Calculated properties

We ran LDA on Co₄Pt₅ in I4/mmm, No. 139 and found that its net moment is 0.9 μB per atom.
We ran MS-B86bl on TaTiIr₁₀ in Pmmm, No. 47 and found that its density of states within about 0.4 eV of the Fermi level is 0.746 states/eV per atom.
We ran r2SCAN on MnFe2Si in P42/mmc and found that its density is 7.481 g/cm³, its mean distance to the nearest neighbour is 2.392 Å, its lattice constant a is 5.583 Å and its lattice constant c is 5.546 Å.
We ran AM05 on Fe8Co4SnGe3 in P-43m and found that its net moment is 1.3 μB per atom.
We ran HISS on urea (CH₄N₂O) in P4̄2₁m, No. 113 and found that its calculated band gap is 7.5 eV. In the lab, it shows an optical gap of 6.18 eV (optical data).
We ran HSE06 on Co₃Pt₄Cu₅ in P3m1, No. 156 (+0.75% uniaxial strain along [11-20]) and found that its net moment is 0.6 μB per atom.
We ran PET-OMAD-S+D3(BJ) (machine-learned potential) on Rb₂AuCuSe₂ in C2/m, No. 12 and found that its shear modulus (Hill average) is 5.93 GPa, its Young's modulus (Hill average) is 16.23 GPa, its Poisson's ratio (Hill average) is 0.370, its longitudinal speed of sound in a polycrystal is 2.321 km/s, its transverse speed of sound in a polycrystal is 1.054 km/s and its elastic Debye temperature is 113.1 K.
We ran LDA on Pu₂Pt₂In in P4/mbm, No. 127 (remark: not the ground state) and found that its density of states within about 0.2 eV of the Fermi level is 3.146 states/eV per atom, its spin polarisation near the Fermi level is 82.92 % and its largest spin moment on one atom is 4.586 μB.
We ran r2SCAN on MnCu₂Ga in F4̄3m, No. 216 and found that its energy of formation is -0.1 eV per atom.
We ran vdW-DF on Ge₅Si₈C in R3m, No. 160 (-3% biaxial strain in the (0001) plane, other dimensions held) and found that its density of states within about 0.4 eV of the Fermi level is 0.067 states/eV per atom, its energy relative to the unstrained cell is 23.05 meV/atom and its mean in-plane stress, positive in tension is -6.284 GPa.
When ZrCo₅NiGe₆ in Cmm2, No. 35 is calculated with v2-sregTM, the net moment is 0.0 μB per atom.
When Sc₃Cu in Pm3̄m, No. 221 is calculated with PBEsol, the energy of formation is 0.0 eV per atom.
When PdNSe₂F₆ in Cmmm, No. 65 is calculated with rev-vdW-DF2, the density of states within about 0.2 eV of the Fermi level is 0.184 states/eV per atom.
When Ta₄BC in P4/mbm, No. 127 is calculated with PET-OMat-S (machine-learned potential), the bulk modulus is 262 GPa.
When wolframite-type ScTaO₄ (+1.2% uniaxial strain along [010]) is calculated with HSE06, the calculated smallest direct gap is 5.771 eV.
We ran HSE06 on β-SnS in Cmcm, No. 63 and found that its calculated band gap is 0.7 eV. In the lab, SnS (orthorhombic, Pnma) shows a band gap of 1.08 eV.
When a two-dimensional crystal of WMoS₃Se (+2% uniaxial strain in its plane, at right angles to a shortest lattice vector, other dimensions held) is calculated with GFN1-xTB (tight binding), the mean electron mass is 0.48 electron masses.
When Ir₅Ni₂Si₂Ge₂ in P3m1, No. 156 is calculated with PET-OMat-S (machine-learned potential), the elastic constant C11 is 253.4 GPa, the elastic constant C12 is 257.7 GPa, the elastic constant C13 is 158.8 GPa, the elastic constant C33 is 256.4 GPa and the elastic constant C44 is -196.9 GPa.
We ran LDA+U on Mg₂GdAg in I4/mmm, No. 139 and found that its volume is 21 Å³ per atom.
We ran r2SCAN on Te₂SeSO₈ in Cm, No. 8 (-2.4% uniaxial strain along [100], other dimensions held) and found that its mean electron mass is 0.56 electron masses.
When C₂H₆N₁₀S₂ in P1̄, No. 2 is calculated with HSE06+D3, the calculated smallest direct gap is 3.478 eV.
We ran LDA on Cu₃AgHf₂S₄Se₂ in P1, No. 1 and found that its hole mass (harmonic mean over directions) is 0.787 m_e.
When Al2Ti2O7 in Fd-3m is calculated with CHGNet 0.3.0 (machine-learned potential), the lowest optical phonon at the zone centre (negative if imaginary) is -366.3 cm⁻¹.
We ran r2SCAN on LiAlSnPbO₆ in R3, No. 146 (remark: doubtful) and found that its hole mass (harmonic mean over directions) is 2.148 m_e.
When CdBe₂HgS₄ in I4̄2m, No. 121 is calculated with HSE06, the mean electron mass is 0.23 electron masses.
We ran optB86b-vdW on In₇GaSe₅S₃ in P3m1, No. 156 and found that its mean electron mass is 0.16 electron masses.
We ran LDA on SnS₂ in P2₁/c, No. 14 (-3% biaxial strain in the (100) plane) and found that its calculated smallest direct gap is 1.855 eV. Experimentally, unstrained SnS2 (CdI2 type, P-3m1) has a smallest direct gap of 2.88 eV (single crystal, forbidden direct transitions, optical absorption).
We ran rVV10 on CH₄N₂S in P2₁/c, No. 14 (at 8 GPa) (remark: doubtful: two programs disagree under rVV10) and found that its mean electron mass is 0.99 electron masses.
When ScOF in R3̄m, No. 166 is calculated with PBEsol, the shear modulus (Hill average) is 64.96 GPa, the Young's modulus (Hill average) is 171.2 GPa, the elastic constant C11 is 266.2 GPa, the elastic constant C12 is 116.4 GPa and the elastic constant C13 is 124.1 GPa.
When NiCu6 in C2/m (+0.75% uniaxial strain along [010]) is calculated with SevenNet-l3i5 (machine-learned potential), the energy relative to the unstrained cell is 0.231 meV/atom and the uniaxial stress, positive in tension is 0.846 GPa.
We ran HSE06 on antifluorite K₂ReCl₆ in Fm3̄m, No. 225 (-1.5% uniaxial strain along [001]) (remark: not the ground state) and found that its net moment is 0.3 μB per atom.
We ran PBEsol+DMFT on TiPt₇ in P6̄m2, No. 187 and found that its largest lasting moment of a d shell in the paramagnet is 0.086 μB, its largest instantaneous moment of a d shell is 1.555 μB and its mass enhancement of the quasiparticles is 1.009.